Calculated properties

DFT (PBEsol) gives ordered Hf₀.₅Ti₀.₅O₂ (space group Pmc2₁) (under biaxial strain of -0.75% in the (100) plane) (remark: without LO-TO splitting) a highest optical phonon frequency at Γ of 974 cm⁻¹.
DFT (PBE) predicts that BaAlSiH (space group P3m1) (remark: without LO-TO splitting) has a highest optical phonon frequency at Γ of 1260 cm⁻¹.
MACE-MPA-0 (machine-learned potential) gives thallium gallium telluride (space group I4/mcm) (ε_[001] = -3%, uniaxial) (remark: without LO-TO splitting) a highest optical phonon frequency at Γ of 207 cm⁻¹.
PET-OMAD-S (machine-learned potential) gives HfV₂Si₃ (space group Cmmm) (remark: without LO-TO splitting) a highest optical phonon frequency at Γ of 403 cm⁻¹.
DFT (r2SCAN) gives thiospinel copper cobalt sulfide (remark: without LO-TO splitting) a highest optical phonon frequency at Γ of 411 cm⁻¹.
PET-OMat-S (machine-learned potential) gives CaAuAs (space group P6₃/mmc) (under biaxial strain of -1% in the (10-10) plane) (remark: without LO-TO splitting) a highest optical phonon frequency at Γ of 210 cm⁻¹.
PET-OMat-S+D3(BJ) (machine-learned potential) predicts that Sc2AlInN4 (space group Pmm2) (remark: without LO-TO splitting) has a highest optical phonon frequency at Γ of 670 cm⁻¹.
SevenNet-0 (machine-learned potential) predicts that Sn₂TiBiO₆ (space group Fm-3m) (remark: without LO-TO splitting) has a highest optical phonon frequency at Γ of 708 cm⁻¹.
MACE-MPA-0 (machine-learned potential) gives hcp magnesium (space group P6₃/mmc) (+2.25% axial strain along [11-20] at fixed cross-section) (remark: without LO-TO splitting) a highest optical phonon frequency at Γ of 217 cm⁻¹. As measured, unstrained Mg (hcp, P63/mmc) has a highest zone-centre phonon of 7.23 THz (290 K, Γ3+ mode, from force-constant fit to measured phonon data).
DFT (PBEsol) predicts that ScAuZn (space group Cmcm) (remark: without LO-TO splitting) has a highest optical phonon frequency at Γ of 227 cm⁻¹.
DFT (PBEsol) gives tetragonal perovskite BTO (remark: without LO-TO splitting) a highest optical phonon frequency at Γ of 514 cm⁻¹. Experimentally, it has a highest zone-centre phonon of 515 cm⁻¹ (single crystal, Raman).
DFT (PBEsol) predicts that tetragonal perovskite potassium niobate (ε_[100] = +2.4%, uniaxial) (remark: without LO-TO splitting) has a highest optical phonon frequency at Γ of 564 cm⁻¹. Experiment gives unstrained KNbO3 (orthorhombic perovskite, Amm2) a highest zone-centre phonon of 601 cm⁻¹ (ceramic, Raman).
PBE+D3 predicts that ordered Mg₀.₇₅Zn₀.₂₅O (space group Cmmm) (remark: without LO-TO splitting) has a highest optical phonon frequency at Γ of 565 cm⁻¹.
DFT (PBEsol) predicts that delafossite cuprous aluminate (space group R-3m) (under biaxial strain of -0.8% in the (0001) plane) (remark: without LO-TO splitting) has a highest optical phonon frequency at Γ of 758 cm⁻¹. Experiment gives unstrained CuAlO2 (rhombohedral delafossite, R-3m) a highest zone-centre phonon of 767.2 cm⁻¹ (Raman spectroscopy).
DFT (PBEsol) gives InGa3AlP5 (space group R3m) (+1.5% biaxial strain in the (0001) plane) (remark: without LO-TO splitting) a highest optical phonon frequency at Γ of 444 cm⁻¹.
DFT (PBEsol) gives perovskite potassium magnesium fluoride (space group Pm-3m) (ε_[110] = +1.5%, uniaxial) (remark: without LO-TO splitting) a highest optical phonon frequency at Γ of 478 cm⁻¹. In the lab, unstrained KMgF3 (Pm-3m) shows a highest zone-centre phonon of 456.7 cm⁻¹ (single crystal, infrared reflectivity at room temperature).
CHGNet 0.3.0 (machine-learned potential) gives a sheet of Sb2Te3 (-1.5% biaxial strain in its plane) (remark: without LO-TO splitting) a highest optical phonon frequency at Γ of 127 cm⁻¹.
PET-OMat-S (machine-learned potential) predicts that ordered TiGa₀.₅Al₀.₅ (space group Cmmm) (ε_[010] = +0.75%, uniaxial) (remark: without LO-TO splitting) has a highest optical phonon frequency at Γ of 316 cm⁻¹.
DFT (PBE) predicts that TaMoC₂ (space group P4/mmm) (remark: without LO-TO splitting) has a highest optical phonon frequency at Γ of 591 cm⁻¹.
DFT (PBE) predicts that ordered Sc₀.₆Al₀.₂Ga₀.₂N (space group Imm2) (under biaxial strain of +0.75% in the (010) plane) (remark: without LO-TO splitting) has a highest optical phonon frequency at Γ of 649 cm⁻¹.
SevenNet-l3i5 (machine-learned potential) gives TiTaCSn (space group P3m1) (remark: without LO-TO splitting) a highest optical phonon frequency at Γ of 704 cm⁻¹.
MACE-MPA-0 (machine-learned potential) gives RuCo2Ni (space group P3m1) (remark: without LO-TO splitting) a highest optical phonon frequency at Γ of 250 cm⁻¹.
SevenNet-0 (machine-learned potential) predicts that BiIn₂GaSe₆ (space group R3) (remark: without LO-TO splitting) has a highest optical phonon frequency at Γ of 177 cm⁻¹.
DFT (PBEsol) predicts that In₂SiF₆ (space group Fm-3m) (remark: without LO-TO splitting) has a highest optical phonon frequency at Γ of 694 cm⁻¹.